Calculated properties

Within r²SCAN, NiCu2Sn3 [Cmmm] is found to have a volume of 18 Å3/atom.

Within PBE0, Na7EuBe8SiO4(AsO4)7 [C2] is found to have a volume of 12 Å3/atom.

CaSiF6 (calcium hexafluorosilicate) [No. 129] was studied in r²SCAN, where its volume equals 13 Å3/atom.

Bi15TcO8Se16 [No. 99] was studied in r2SCAN+rVV10, where its volume equals 24 Å3/atom.

Within r2SCAN+rVV10, CsPd4Zn2As2 [P4/mmm] is found to have a volume of 20 Å3/atom.

Within r²SCAN, Ca7Pb2Ge7F48 [No. 1] is found to have a volume of 15 Å3/atom.

CaFe4(AsO4)2(SO4)4 [Fddd] was studied in r2SCAN+rVV10, where its volume equals 12 Å3/atom.

K3Mn2H2F5 [No. 71] was studied in r2SCAN+rVV10, where its volume equals 14 Å3/atom.

HfZnGa11As13 [No. 1] was studied in r2SCAN+rVV10, where its volume equals 23 Å3/atom.

Within r²SCAN, V8GaSi7As8 [No. 115] is found to have a volume of 14 Å3/atom.

Within r²SCAN, Ir3CuBe4 [No. 229] is found to have a volume of 11 Å3/atom.

Within r²SCAN, Sc7HfAg4Ga4 [No. 215] is found to have a volume of 19 Å3/atom.

V4RuAu2 [No. 139] was studied in r²SCAN, where its volume equals 15 Å3/atom.

Rb31BaAcTi7O32 [P1] was studied in r2SCANh, where its volume equals 22 Å3/atom.

Within r²SCAN, Ga15RhON15 [No. 8] is found to have a volume of 12 Å3/atom.

Within r²SCAN, NaAlCr4Te8 [No. 216] is found to have a volume of 28 Å3/atom.

Within r2SCAN+rVV10, KCrP [P4/nmm] is found to have a volume of 28 Å3/atom.

Within r²SCAN, PbHf2SiO8 [No. 121] is found to have a volume of 11 Å3/atom.

Within PBEsol, Rh8H7 [Fm-3m] is found to have a volume of 8 Å3/atom.

Within r²SCAN, La4O [No. 186] (non-spin-polarized) is found to have a volume of 29 Å3/atom.

Within r2SCAN+rVV10, β-silver iodide is found to have a volume of 35 Å3/atom. In the lab, it shows a volume of 34.03 Å³/atom (diffraction).

Within r2SCAN+rVV10, Pb15GdAsS15 [No. 166] is found to have a volume of 26 Å3/atom.

Within r²SCAN, Mn2AlO6 [No. 65] is found to have a volume of 9 Å3/atom.

Within r2SCAN+rVV10, Y3AsSe3 [No. 71] is found to have a volume of 28 Å3/atom.